compound, measured, theory, volume [Å³/atom]
B2 CsI, volume 47.62 Å³/atom (diffraction), DFT (PBEsol), 45.9